First-principles data

crystal, space group, case, functional, result, experiment
dihafnium silicide, I4/mcm, ε_biax = +1.2% in the (001) plane, DFT (r2SCAN), density of states N(E) averaged over approximately EF ± 0.2 eV 0.319 states/eV per atom; strain energy Es 5.229 meV/atom; direction-averaged in-plane stress σip (positive for tension) 3.740 GPa, -
C1 Se1, P2₁3, -, rVV10, mean atomic volume 25.9 Å3/atom, -
Au-Cu-Sn compound AuCu₄Sn₃, Pmm2, -, PET-OMAD-S (machine-learned potential), mean atomic volume 17.7 Å3/atom, -
strontium aluminum oxide SrAlO₃, Pm3̄m, +4.5% [110]/[001] shear strain, revTPSS, density of states N(E) averaged over approximately EF ± 0.2 eV 0.698 states/eV per atom; strain energy Es 5.342 meV/atom; shear component of the stress tensor 3.571 GPa, -
hexagonal cadmium telluride, -, ε_biax = -0.75% in the (112̄0) plane, hybrid DFT (HSE06), computed minimum direct band gap 1.571 eV, "CdTe (wurtzite, P63mc): band gap 1.53 eV (nanostructure, micro-photoluminescence)"
calcium ruthenium nitride Ca₂RuN₂, I4/mmm, -, r2SCAN-L, mean atomic volume 15.9 Å3/atom, -
Cl4 F2 Ge1 K2, I4/mmm, -, DFT (LDA), me* 0.61 m0, -
Mo-Ru-Ni compound Mo₂Ru₃Ni, P6̄m2, +6.75% [112̄0]/[11̄00] shear strain, DFT (LDA), magnetic moment per atom 0.00 μ_B/atom, -